Au$_{2}$Ge$_{2}$ScY [P3m1, trigonal], (0001)-plane biaxial strain: +1.6%, cell clamped out of plane / hybrid DFT (HSE06) / calculated band gap 0.00 eV
As$_{4}$CdGa$_{2}$Ge [I$\bar{4}$2m, tetragonal], same cell size and shape as CdGa$_{2}$SnAs$_{4}$ / DFT (r2SCAN) / mean distance to the nearest neighbour 2.518 Å / mean distance from the Ge site to its 4 nearest neighbours 2.488 Å
Ga5N2P3 [Imm2] / hybrid DFT (HSE06) / calculated band gap 0.83 eV
PtRhW [P4/nmm, tetragonal] / hybrid DFT (HSE06) / density of states within about 0.2 eV of the Fermi level 0.595 states/eV per atom
BaSrCuAg [F-43m], on the lattice of BaSrPdAg / DFT (r2SCAN) / electron-phonon coupling constant λ 0.491 / electrons' mean free path at 300 K 5.064 nm
orthorhombic S$_{2}$Si [Ibam, orthorhombic], uniaxial strain ∥ [010]: -0.75% / rev-vdW-DF2 / volume 24.1 Å³ per atom [measured: unstrained S2Si (Ibam): volume 24.96 Å³/atom (diffraction)]
TeZn, under uniaxial strain of +1.6% in the [111] direction, other dimensions fixed / DFT (PBEsol) / calculated band gap 1.12 eV [measured: unstrained TeZn (F-43m): band gap 2.26 eV]
AsGa / r²SCAN+D3(BJ) / volume 22.6 Å³ per atom [measured: volume 22.59 Å³/atom (diffraction)]
Ag2PbGeS2Se2 [C2] / MGGAC (remark: doubtful) / mean electron mass 0.48 electron masses
AsSrZn [C2/m, monoclinic] / r²SCAN+SOC / hole mass (harmonic mean over directions) 0.675 m_e
BiSbTe$_{3}$ [P2$_{1}$/m, monoclinic] / DFT (PBEsol) / volume 34.6 Å³ per atom
Co$_{3}$Mo$_{2}$Pt [P$\bar{6}$m2, hexagonal] / MACE-MPA-0 (machine-learned potential) / bulk modulus 214 GPa
ordered Hg$_{0.25}$Mg$_{0.75}$Se$_{0.75}$Te$_{0.25}$ [P3m1, trigonal], biaxially strained by -1.2% in the (11$\bar{2}$0) plane / DFT (r2SCAN) / volume 28.3 Å³ per atom
Al$_{3}$Cu$_{2}$ [I4/mmm, tetragonal] / rSCAN / density of states within about 0.2 eV of the Fermi level 0.320 states/eV per atom
ordered Mg$_{0.5}$Cd$_{0.5}$SiP$_{2}$ [I$\bar{4}$, tetragonal], biaxially strained by +2.4% in the (001) plane / DFT (r2SCAN) (remark: without LO-TO splitting) / top optical phonon 474 cm⁻¹
ordered Sr$_{0.5}$Ba$_{0.5}$TiN$_{2}$ [P4mm, tetragonal] / DFT (PBEsol) / elastic Debye temperature 423.5 K
Pt2MgGa [P4/mmm] / DFT (PBEsol) / bulk modulus 159 GPa
Fe8SbAs2P [Imm2] / BLYP / net moment 1.08 μB per atom
ordered Mg$_{0.4}$Cd$_{0.6}$S$_{0.2}$Se$_{0.8}$ [R3m, rhombohedral], biaxially strained by -1.5% in the (0001) plane / hybrid DFT (HSE06) / calculated band gap 2.00 eV
BrLaO$_{2}$Pb [I4mm, tetragonal], biaxially strained by +1% in the (001) plane / DFT (LDA) / calculated band gap 2.61 eV
O$_{4}$Os [I$\bar{4}$2m, tetragonal], pressure: 2 GPa / DFT (LDA) / lowest optical phonon at the zone centre (negative if imaginary) 151.9 cm⁻¹
Al$_{3}$As$_{2}$BSb$_{2}$ [Amm2, orthorhombic] / DFT (LDA) / volume 22.7 Å³ per atom
Be$_{3}$CdSeTe$_{3}$ [R3m, rhombohedral], same cell size and shape as Be$_{3}$ZnSeTe$_{3}$ / hybrid DFT (HSE06) / calculated band gap 1.62 eV
TiV2SiC4 [P3m1] / hybrid DFT (HSE06) / elastic constant C33 342.9 GPa / elastic constant C44 61.29 GPa / Poisson's ratio (Hill average) 0.331 / longitudinal speed of sound in a polycrystal 8.792 km/s / transverse speed of sound in a polycrystal 4.423 km/s / elastic Debye temperature 657.0 K